Calculated properties

tetragonal BeMgS4Zn2 in No. 121 was studied in optB86b-vdW, where its theoretical min. direct gap equals 2.960 eV. Li2InGaSe2Te2 in P1 was studied in PET-OMAD-S (machine-learned potential), where its atomic volume equals 27 Å3/atom. monoclinic Ga4Mg3Pt2 in No. 12 was studied in PBEsol, where its DOS within ~0.2 eV of EF equals 0.273 states/eV per atom. Within r2SCAN, tetragonal AsSeU in No. 129 is found to have a S-wave velocity of the polycrystalline material of 2.300 km/s and a θD from the mean sound velocity of 266.5 K. Within PET-MAD-S 1.6+D3(BJ) (machine-learned potential), trigonal Mg5S4Te2Zn in No. 156 is found to have a formation energy per atom of -1.3 eV per atom. orthorhombic AgLaPbS2Se in No. 63 was studied in revPBE0, where its theoretical min. direct gap equals 3.183 eV. Within r2SCAN, Sb2S3 in R-3c (at 1.5 GPa) is found to have an average electron effective mass of 0.27 m_0. tetragonal GdKTe4 in No. 125 was studied in MGGAC, where its net magnetization equals 1.2 μB per atom. Within PET-OMat-S (machine-learned potential), Hf4WMn5 in P4/mmm is found to have a shear modulus (VRH average) of 67.23 GPa, a modulus of elasticity (Hill average) of 176.9 GPa, an elastic stiffness coefficient c11 of 302.5 GPa, an elastic stiffness coefficient c12 of 102.0 GPa, an elastic stiffness coefficient c13 of 91.21 GPa and an elastic stiffness coefficient c33 of 269.9 GPa. hexagonal HgP2 in No. 194 was studied in HSE06+D3, where its theoretical min. direct gap equals 0.522 eV. Within PET-OMat-S (machine-learned potential), trigonal Al6AsN2P3 in No. 156 (under biaxial strain of -1% in the (0001) plane) is found to have a strain energy per atom of 1.875 meV/atom and an avg. in-plane stress (+ = tension) of -1.713 GPa. tetragonal Bi3Cd4Cs in No. 123 was studied in r2SCAN (remark: doubtful), where its DOS within ~0.2 eV of EF equals 0.110 states/eV per atom. rhombohedral CaPS3 in No. 148 (uniaxial [1-100] strain of +4.5%) was studied in HSE06+D3, where its theoretical VBM–CBM gap equals 3.8 eV. Within PBEsol, tetragonal ordered SrPt2Sn0.5Ge0.5Si in No. 115 (pressure: 16 GPa) is found to have a DOS within ~0.2 eV of EF of 0.401 states/eV per atom. orthorhombic ordered Cu2Cd0.5Hg0.5Br4 in No. 38 was studied in revTPSS, where its atomic volume equals 28 Å3/atom. hexagonal AgAuNa2S2 in No. 187 was studied in r2SCAN, where its atomic volume equals 21 Å3/atom. hexagonal B3Ru2 in No. 194 (shear strain of +2.25% between the [11-20] and [0001] directions) was studied in r2SCAN, where its DOS within ~0.2 eV of EF equals 0.191 states/eV per atom, its strain energy per atom equals 3.015 meV/atom and its shear stress equals 4.572 GPa. Within PBEsol, cubic FeIr3 in No. 221 (uniaxial [001] strain of -1.6%) is found to have an atomic volume of 13 Å3/atom. orthorhombic AuC4Nb8Sn3 in No. 44 was studied in HSE06, where its theoretical VBM–CBM gap equals 0.0 eV. Within N12, tetragonal CrF6Hf in No. 139 is found to have a net magnetization of 0.5 μB per atom. rhombohedral BIn6P2Sb5 in No. 160 was studied in PET-MAD-S 1.6 (machine-learned potential), where its atomic volume equals 30 Å3/atom. In the lab, Ga2Mg (P63/mmc) shows a volume of 19.01 Å³/atom (diffraction). tetragonal Ga2Mg in No. 139 was studied in WC, where its atomic volume equals 18 Å3/atom. Within MACE-MPA-0 (machine-learned potential), cubic Ba2CoO6Os in No. 225 (remark: not the ground state; without LO-TO splitting) is found to have a highest phonon wavenumber at q = 0 (without LO–TO splitting) of 650 cm-1. monoclinic ordered GeSe0.5Te0.5 in No. 8 was studied in rev-vdW-DF2, where its atomic volume equals 27 Å3/atom. InAu2Sb in Pm was studied in MACE-MPA-0 (machine-learned potential), where its atomic volume equals 23 Å3/atom. Within HSE06, rhombohedral C2Hf3N3Ti2 in No. 160 (remark: doubtful: it includes the strain energy of another functional's geometry) is found to have a formation energy per atom of -1.5 eV per atom. monoclinic CoHf2Si2 in No. 12 (under biaxial strain of +1.5% in the (001) plane) was studied in r2SCAN (remark: doubtful), where its strain energy per atom equals 7.775 meV/atom. Within PET-MAD-S 1.6 (machine-learned potential), CsZnBi in P4/nmm is found to have a bulk elastic modulus of 15 GPa. Experiment gives BaTiO3 (Pm-3m) a band gap of 3.41 eV (thermal gap from high-temperature equilibrium conductivity (above 600 C), conductivity minimum vs PO2). cubic BaTiO3 in Pm-3m was studied in LDA+SOC, where its theoretical min. direct gap equals 1.778 eV. Within PBEsol, MgHgSeTe in Pmm2 is found to have an atomic volume of 31 Å3/atom. rhombohedral ordered Cd0.5Mg0.5Se0.5Te0.5 in No. 160 was studied in PBEsol, where its formation energy per atom equals -0.7 eV per atom. monoclinic PtSi4Ti2Zr in No. 6 (under biaxial strain of -0.8% in the (001) plane) was studied in PBEsol, where its DOS within ~0.2 eV of EF equals 0.559 states/eV per atom, its strain energy per atom equals 0.822 meV/atom and its avg. in-plane stress (+ = tension) equals -1.287 GPa.